DFT results

Q: What does PBE give for PbSbAsO₆ in P312?
A: The low-frequency dielectric constant is 18.7.

Task: estimate the PBEsol result for Ta₃W₅ in Pmmm.
Answer: V/N 16.3 A^3/atom

Experiment gives bulk MgO (Fm-3m) a band gap of 7.8 eV.
Task: estimate the HSE06 result for the (10-10) surface of wurtzite MgO in P63mc (5.7 Å film).
Answer: calculated direct band gap 4.509 eV

Q: What does PBEsol give for Cd₈Zn₄Se₃S₅Te₄ in P1?
A: The electron band mass is 0.09 m_0.

Task: estimate the PBE+D3(BJ) result for a free-standing 2D crystal of HfSTe in P3m1 (1 monolayer).
Answer: workfunction 4.73 eV

Q: What does optB88-vdW give for Fe₂PtNi(110) in Pmmm (film thickness 8.5 Å) (remark: doubtful: it includes the strain energy of another functional's geometry)?
A: The E_surf is 2.28 J/m2.

Task: estimate the LDA result for the (010) surface of TiPtSi2 in Pmc21 (4.7 Å film).
Answer: workfunction 4.99 eV

Q: What does PBEsol+D3 give for GeSi₂N₄(001) in P2₁/m (film thickness 13.6 Å) (remark: doubtful: it includes the strain energy of another functional's geometry)?
A: The E_surf is 2.26 J/m2.

Task: estimate the PET-OMat-S (machine-learned potential) result for a neutral Se vacancy defect in W₂S₃Se in P3̄m1 (36-atom simulation cell, with respect to the elemental phases) (remark: doubtful: it includes the strain energy of another functional's geometry).
Answer: defect formation enthalpy ΔHf 2.48 eV

Task: estimate the PBE+D3(BJ) result for In₂TeSe in R3m.
Answer: E_f -0.36 eV per atom

Q: What does PBEsol give for Ta₂VC₃(001) in Immm (film thickness 9.2 Å)?
A: The mean nearest-neighbour (NN) spacing is 2.108 Å, the separation of the film's two opposite outermost atomic planes is 7.630 Å and the minimum atomic pair distance r_min is 2.061 Å.

Q: What does PET-OMAD-S (machine-learned potential) give for CsRbSnBr₆ in F4̄3m?
A: The shear modulus (VRH average) is 6.35 GPa, the Hill Young's modulus EH is 16.07 GPa, the elastic stiffness coefficient c11 is 17.45 GPa, the elastic stiffness coefficient c12 is 8.41 GPa, the elastic stiffness coefficient c44 is 7.97 GPa and the highest Γ-point phonon frequency of the simulation cell is 208.4 cm⁻¹.

Q: What does r2SCAN give for the (100) surface of LiInO2 in I41/amd (4.3 Å film)?
A: The conduction band minimum below the vacuum level is 3.31 eV.

Task: estimate the PET-OMat-S (machine-learned potential) result for PbSiC₂ in P3m1.
Answer: E_f 0.86 eV per atom

Task: estimate the PBE result for the (100) surface of InGa2Sb3 in Imm2 (8.8 Å film).
Answer: valence band maximum below the vacuum level 4.38 eV

Q: What does RPBE give for ZrTiSi₄(010) in Amm2 (film thickness 3.6 Å)?
A: The N(E) within ~0.2 eV of EF is 0.921 states/eV per atom.

Task: estimate the PBEsol result for a neutral Se vacancy (site 2 of 5) in Cd6Se5Te in P3m1 (36-atom cell, from the pure elements).
Answer: defect formation enthalpy ΔHf 2.69 eV

Q: What does PBEsol give for Fe₃InC in Pm3̄m?
A: The N(E) within ~0.4 eV of EF is 1.007 states/eV per atom, the electron spin polarization in an energy window around EF is -38.66 %, the shear modulus (VRH average) is 110.4 GPa, the Hill Young's modulus EH is 285.4 GPa, the elastic stiffness coefficient c11 is 426.1 GPa and the elastic stiffness coefficient c12 is 131.2 GPa.

Task: estimate the SevenNet-l3i5 (machine-learned potential) result for a neutral Fe-on-Co antisite in FeCoSi₄ in R3̄m (24-atom simulation cell, with respect to the elemental phases).
Answer: defect formation enthalpy ΔHf 0.31 eV

Task: estimate the LAK result for a free-standing 2D crystal of GeBiSbTe₄.
Answer: conduction band minimum below the vacuum level 4.17 eV

Task: estimate the PBE result for NaAlSSe(112̄0) in R3m (film thickness 12.6 Å).
Answer: valence band maximum below the vacuum level 4.86 eV

Q: What does RPBE give for Li₇Sn₂(110) in Cmmm (film thickness 11.9 Å) (remark: doubtful)?
A: The N(E) within ~0.2 eV of EF is 0.354 states/eV per atom.

Task: estimate the PBE result for ScInAlN₃(112̄0) in P3m1 (film thickness 9.4 Å) (remark: doubtful: it includes the strain energy of another functional's geometry).
Answer: E_surf 2.00 J/m2

Q: What does PET-MAD-S 1.6 (machine-learned potential) give for Ba₄HgCdSn₂ in R3̄m?
A: The V/N is 37.7 A^3/atom.

Q: What does revPBE give for TaRuCoAl(110) in P4mm (film thickness 8.8 Å) (remark: doubtful: it includes the strain energy of another functional's geometry)?
A: The E_surf is 1.78 J/m2.

Task: estimate the HSE06 result for LuScSi2O7 in C2.
Answer: calculated maximum gap around the Fermi energy 6.754 eV and calculated energy gap between occupied and unoccupied states 6.754 eV

Q: What does r2SCAN give for a neutral lattice vacancy in α-tin in Fd3̄m (calculated in a cell of 32 atoms)?
A: The N(E) within ~0.4 eV of EF is 0.300 states/eV per atom.

Q: What does PBE+D3(BJ) give for a (110) film of InAs (about 9 Å thick, with P for the outermost As)?
A: The valence band maximum below the vacuum level is 5.20 eV.

Q: What does r2SCAN give for In₃AsSb₂ in Imm2?
A: The E_f is -0.28 eV per atom.

Task: estimate the LDA result for SbAsO4 in P21/m.
Answer: calculated energy gap 3.05 eV

Task: estimate the LDA result for Zn₂SeTe(112̄0) in P3m1 (film thickness 4.1 Å).
Answer: conduction band minimum below the vacuum level 3.25 eV

Q: What does PBE give for AuCr₂GaO₄ in C2/m (-1% biaxial strain in the (001) plane, indexed on the ordered cell) (remark: not the ground state)?
A: The N(E) within ~0.4 eV of EF is 0.226 states/eV per atom, the electron spin polarization in an energy window around EF is 22.94 % and the highest spin moment of any atom is 2.760 μ_B.